Simulation summary

Compound, Space group, Theory, Remark, Result, experiment
α-MnMoO4, -, PBE0, -, lattice constant a 10.529 Å; lattice constant b 9.561 Å; lattice constant c 7.157 Å; cell angle β 105.81 degrees, "a = 10.469, b = 9.516, c = 7.143 Å (single crystal, single-crystal X-ray diffraction, on the paper's own axes)"
Re2O7, P212121, PBE+D3, D3 may have made this false, lattice constant a 5.505 Å; lattice constant b 12.666 Å; lattice constant c 15.411 Å, "a = 5.448, b = 12.508, c = 15.196 Å (diffraction, on the paper's own axes)"
CCr2Ge MAX phase, -, LDA, -, lattice constant a 2.879 Å; lattice constant c 11.765 Å, "a = 2.955, c = 12.107 Å (powder XRD)"
Heusler Mn2VAl, Fm-3m, r2SCAN0, -, lattice constant a 6.273 Å, "a = 5.909 Å (L2_1 Heusler, polycrystal, 298 K, as-cast, partial atomic disorder, X-ray diffraction)"